With PBE, we obtain for CuMnO2 in P4/mmm, tetragonal (under an applied pressure of 6 GPa) a density of states within about 0.4 eV of the Fermi level of 0.427 states/eV per atom and a largest spin moment on one atom of 4.086 μB. When CuMnO2 (triclinic, magnetically ordered, P-1) at ambient pressure is measured, the ordered moment is 3.05 μB (powder, for Mn, earlier neutron diffraction). Calculations on Pd2Ni6Ge7Si in Pm, monoclinic (+0.5% equibiaxial strain in (001)) with r2SCAN yield a volume of 14 Å³ per atom.